First-principles data

At the PBEsol level, GaAl5 (space group C2/m, No. 12) shows a density of states within about 0.2 eV of the Fermi level of 0.402 states/eV per atom.

At the optB86b-vdW level, CoTi (space group R-3m, No. 166) shows a formation energy of -0.1 eV per atom. In experiments on CoTi (Pm-3m), the formation enthalpy is -82.6 kJ/mol (298 K, direct synthesis calorimetry).

At the PBE level, RuCoP3 (space group P-4c2, No. 116) shows a largest spin moment on one atom of 0.000 μB.

At the r2SCAN level, ScGaN2 (space group P3m1, No. 156) shows a hole mass (harmonic mean over directions) of 2.507 m_e.

According to PBE, Hg6SeTe5 (space group P-3m1, No. 164) has a formation energy of -0.2 eV per atom.

According to LDA, Bi2O2Se (space group I4/mmm) has a formation energy of -1.0 eV per atom. As measured, it has a formation enthalpy of -438 kJ/mol (give or take 0.035, at 298 K, from decomposition pressures).

According to PBE, Zn2SeTe (space group P3m1, No. 156) has a formation energy of -0.6 eV per atom.

According to PBE+D3(BJ), In4PAsSb2 (space group Cm, No. 8) (+2% biaxial strain in the (001) plane) (remark: doubtful) has a density of states within about 0.2 eV of the Fermi level of 0.036 states/eV per atom.